Calculated properties

According to DFT (r2SCAN), intermetallic La2Cu3Ga5 (space group P-4m2) has an average volume per atom of 18.9 Å³ per atom.
According to DFT (r2SCAN), CuNi2S4 (copper nickel sulfide) (space group Fd-3m) has an average volume per atom of 15.5 Å³ per atom.
At the DFT (r2SCAN) level, Rb2SrP2O6 (space group C2/m) shows an average volume per atom of 16.8 Å³ per atom.
According to DFT (r2SCAN), Ba3PaRu2O9 (barium protactinium ruthenium oxide) (space group P-3m1) has an average volume per atom of 14.2 Å³ per atom.
At the r²SCAN+U level, Cs2RbNpF8 (cesium rubidium neptunium fluoride) (space group I-4m2) shows an average volume per atom of 21.1 Å³ per atom.
At the DFT (r2SCAN) level, Ag8TeSe6 (space group Pmn21) shows an average volume per atom of 23.3 Å³ per atom.
According to DFT (r2SCAN), intermetallic Ag3Au8In (space group P2/m) has an average volume per atom of 17.7 Å³ per atom.
According to DFT (r2SCAN), MoB3 (molybdenum boride) (space group R-3m) has an average volume per atom of 9.1 Å³ per atom.
According to DFT (r2SCAN), Cu3K2As4O12 (space group C2/m) has an average volume per atom of 14.0 Å³ per atom. In the lab, it shows a volume of 13.99 Å³/atom (diffraction).
At the r²SCAN+rVV10 level, CdMgTeSe (space group I212121) shows an average volume per atom of 30.4 Å³ per atom.
At the r²SCAN+rVV10 level, Hg4I (mercury iodide) (space group C2/m) shows an average volume per atom of 29.2 Å³ per atom.
At the DFT (r2SCAN) level, Mn2SiS4 olivine shows an average volume per atom of 19.7 Å³ per atom. As measured, it has a volume of 20.00 Å³/atom (diffraction).